DFT results

compound	symmetry	system	theory	remark	result	experiment
CdCl6InRb	P312	neutral H interstitial (H_i), 27-atom supercell	DD-RSH-CAM	-	theoretical widest gap near the Fermi level 3.328 eV; theoretical gap between filled and empty levels 2.981 eV; net spin moment of the cell 1 μB; largest spin moment on one atom 0.471 μB	-
Al4PAsSb2	I-4	neutral As vacancy, 40-atom cell	SOGGA11-X	doubtful: the moment doesn't fit the electron count, so bands are partly filled on this k-mesh	theoretical widest gap near the Fermi level 0.740 eV; theoretical gap between filled and empty levels 0.000 eV; net spin moment of the cell 0.750 μB; largest spin moment on one atom 0.033 μB	-
Al3NP2	P63mc	-	PBE0	-	theoretical widest gap near the Fermi level 1.629 eV; theoretical gap between filled and empty levels 1.629 eV	-
Cl2Co3O10Se4	C2/m	Fe dopant on a Co site (FeCo) (site 2 of 2), substitution level 1/6	CAM-B3LYP	doubtful: the cell isn't fully relaxed	theoretical widest gap near the Fermi level 6.589 eV; theoretical gap between filled and empty levels 6.589 eV; net spin moment of the cell 19 μB; largest spin moment on one atom 3.592 μB	-
S2Si	P21/c	Bi dopant on a S site (BiS) (site 2 of 2), substitution level 1/24	RS-DDH	-	theoretical widest gap near the Fermi level 2.164 eV; theoretical gap between filled and empty levels 2.164 eV; net spin moment of the cell 1 μB; largest spin moment on one atom 0.411 μB	-
HfSe3	P21/m	Cr dopant on a Hf site (CrHf), substitution level 1/8	DFT (r2SCAN)	-	theoretical widest gap near the Fermi level 0.499 eV; theoretical gap between filled and empty levels 0.499 eV	undoped HfSe3 (ZrSe3 type, P21/m): optical gap = 1.02 eV (diffuse reflectance spectroscopy)
Al2As3Ga3P2	Cm	N dopant on a P site (NP) (site 1 of 2), substitution level 1/6	DD-RSH-CAM	-	theoretical widest gap near the Fermi level 1.748 eV; theoretical gap between filled and empty levels 1.748 eV	-
AgO2Rb	Pmmm	neutral Ag interstitial (Ag_i), 32-atom supercell	HSE12	-	theoretical widest gap near the Fermi level 1.550 eV; theoretical gap between filled and empty levels 0.096 eV; net spin moment of the cell 0.998 μB; largest spin moment on one atom 0.113 μB	-
orthorhombic MgGeN2	Pna21	Mn substituting for Ge, 1 in 8	hybrid DFT (HSE06)	doubtful	theoretical widest gap near the Fermi level 1.857 eV	MgGeN2 (Pna21): band gap = 4.28 eV (film, optical transmittance)
STe9Zn10	P1	neutral Te vacancy (VTe) (site 5 of 9), 40-atom supercell	GW (G₀W₀@r2SCAN)	-	theoretical widest gap near the Fermi level 1.770 eV; theoretical gap between filled and empty levels 1.770 eV	-
Ge2LuO8Ta	I-4	-	DFT (r2SCAN)	-	theoretical widest gap near the Fermi level 3.940 eV; theoretical gap between filled and empty levels 3.940 eV	-
RbMnO2	P-1	neutral Rb vacancy (7-fold site), 24-atom cell	hybrid DFT (HSE06)	not the ground state	theoretical widest gap near the Fermi level 2.297 eV; theoretical gap between filled and empty levels 2.297 eV; net spin moment of the cell 23 μB; largest spin moment on one atom 3.433 μB	-